First-principles data

Formula  Space group  Case  Theory  Result  measured
delafossite CuGaO2  -  -  DD-RSH-CAM  theoretical widest band gap in the vicinity of the Fermi level 3.089 eV; theoretical energy of the lowest unoccupied state relative to the highest occupied state 3.089 eV  band gap 2.55 eV (powder, optical absorption)
GeSiC  P1, triclinic  point defect Pb_Ge (site 3 of 4), 1 in 8  PET-OMat-S (machine-learned potential)  substitutional energy 1.45 eV  -